At the B3PW91 level, BiCu2SbS2Cl4 (Amm2) shows a calculated VBM–CBM gap of 1.70 eV. At the DFT (PBEsol) level, V4C2SnPb (P-6m2) shows a mean atomic volume of 13.6 Å³ per atom. At the DFT-LDA level, RuI3 (C2/m) shows a magnetic moment of 0.00 μ_B/atom. According to MACE-MPA-0 (machine-learned potential), AlTi2Si2 (Immm) (remark: without LO-TO splitting) has a highest-frequency Γ mode without LO–TO splitting of 470 1/cm. At the r2SCAN+SOC level, TaTi3C3 (Cmcm) ((010) biaxial strain, ε_∥ = +1.6%, ε_⊥ = 0) shows an electronic DOS in a window of about ±0.4 eV centered on the Fermi energy of 0.365 states/eV per atom. At the DFT (PBEsol) level, VTaMgO6 (Cm) shows a mean atomic volume of 11.6 Å³ per atom. According to r2SCAN+D3(BJ), C18H10Cl2O2S2 (P-1) has a calculated VBM–CBM gap of 1.43 eV. Experiment gives it an optical gap of 2.08 eV (295 K, optical spectroscopy). At the WC level, body-centered cubic Li shows an incompressibility of 13 GPa. In experiments on Li (Im-3m), the bulk modulus is 11.5 GPa (compressibility). According to PET-OMat-S (machine-learned potential), Mo2Ti2N3 (I4/mmm) (remark: without LO-TO splitting) has a highest-frequency Γ mode without LO–TO splitting of 643 1/cm. According to HSE06 hybrid DFT, Al3In2As2Sb3 (Cm) has a calculated VBM–CBM gap of 1.28 eV. At the SCAN level, Ru2CoNiAl4 (P4/mmm) (P4/mmm order with 33% unlike pairs) shows an electronic DOS in a window of about ±0.4 eV centered on the Fermi energy of 0.485 states/eV per atom. At the HSE06 hybrid DFT level, SnPb2S3 (Pmmn) ((001) biaxial strain, ε_∥ = +1%, ε_⊥ = 0) shows an avg. NN distance r_NN of 2.700 Å, a shortest center-to-vertex distance in the Pb coordination polyhedron of 2.764 Å and a longest Pb–X distance (X = first-shell neighbor) of 3.365 Å.